Calculated properties

Crystal; Space group; Theory; Remark; Result; experimental value
C8H8Fe2N8O4S2; P-1, No. 2; HSE06+D3(BJ); -; volume 12.4 Å^3/atom; volume = 12.20 Å³/atom (183 K, diffraction)
Lu3NbO7; Cmcm; PBEsol; doubtful; conduction-band effective mass 2.33 m₀; -